Computed values

NbW2ReS8 (Pmm2) by rev-vdW-DF2 → V/N 17.9 Å³/atom
ordered AlSb0.5As0.5 (R3m) by MACE-MPA-0 (machine-learned potential) → V/N 26.4 Å³/atom
PdNiSi (Amm2) by DFT (PBEsol) → V/N 12.5 Å³/atom
ordered Sn0.25Ge0.75 (R3m) by PET-OMat-S (machine-learned potential) → V/N 27.1 Å³/atom
HfSnWGeO8 (Imm2) by SevenNet-l3i5 (machine-learned potential) → V/N 11.9 Å³/atom
BaSrTiSnO6 (I-4) by rigid-ion Morse (force field) (remark: doubtful) → V/N 13.1 Å³/atom
ordered Ti0.5Zr0.5O2 (Cmmm) by SevenNet-0 (machine-learned potential) → V/N 12.0 Å³/atom
modderite (CoAs) by SevenNet-l3i5 (machine-learned potential) → V/N 13.4 Å³/atom [expt.: volume 13.52 Å³/atom (diffraction)]
HfZr5N6 (C2/m) by PET-OMAD-S (machine-learned potential) → V/N 11.7 Å³/atom
ordered Ga0.6Al0.4As (R3m) by DFT (PBE) → V/N 23.8 Å³/atom
LuCo3B2 (P6/mmm) by DFT (PBEsol) → V/N 10.3 Å³/atom [expt.: volume 10.77 Å³/atom (diffraction)]
KTaO3 (R-3) by BLYP → V/N 16.2 Å³/atom [expt.: KTaO3 (Pm-3m): volume 12.69 Å³/atom (298 K, diffraction)]
Cs3LaLu2S6 (C2/m) by DFT (PBEsol) → V/N 28.3 Å³/atom
ZnAl2P2I2 (Fmm2) by PBE+D3(BJ) → V/N 26.6 Å³/atom
Na2TeO3 (Pma2) by DFT (r2SCAN) → V/N 15.9 Å³/atom [expt.: Na2TeO3 (P21/c): volume 14.67 Å³/atom (diffraction)]
TiTaNbC3 (P3m1) by DFT-LDA → V/N 10.4 Å³/atom
SrCaIr2O6 (Amm2) by DFT (PBE) → V/N 12.1 Å³/atom
La4Hf3TiO14 (R-3m) by DFT (r2SCAN) → V/N 13.8 Å³/atom
zincblende Si0.5Ge0.5 by DFT (r2SCAN) → V/N 21.3 Å³/atom
Ba2TiSnO6 (P4/mmm) by SevenNet-l3i5 (machine-learned potential) → V/N 13.9 Å³/atom
HfGeTe4 (Cmc21) by PET-MAD-S 1.6 (machine-learned potential) → V/N 30.8 Å³/atom [expt.: volume 29.03 Å³/atom (290 K, diffraction)]
KYS2 (R-3m) by PET-OMAD-S (machine-learned potential) → V/N 25.0 Å³/atom [expt.: volume 25.54 Å³/atom (293 K, diffraction)]
Y2AlGaO6 (R-3) by BLYP → V/N 11.4 Å³/atom
In10Sb3PAs6 (P1) by DFT (PBEsol) → V/N 29.8 Å³/atom
In2AlAsSb2 (Cm) by DFT (PBEsol) → V/N 30.4 Å³/atom
CsGeCl3 (P21/m) by DFT (r2SCAN) → V/N 34.4 Å³/atom
fcc Fe by PET-OMat-S (machine-learned potential) (remark: not the ground state) → V/N 10.3 Å³/atom [expt.: volume 11.89 Å³/atom (diffraction)]
WCo3 (Pmmm) by DFT (PBEsol) → V/N 11.5 Å³/atom [expt.: WCo3 (P63/mmc): volume 11.69 Å³/atom (diffraction)]
CoNiAl2 (Pmma) by DFT (PBEsol) → V/N 11.5 Å³/atom
Hg2TeSe (P-4m2) by DFT-LDA → V/N 31.0 Å³/atom
HfZrGeTiO8 (P2) by LDA+U → V/N 12.4 Å³/atom
HfZrAl6 (Cmcm) by SevenNet-0 (machine-learned potential) → V/N 17.3 Å³/atom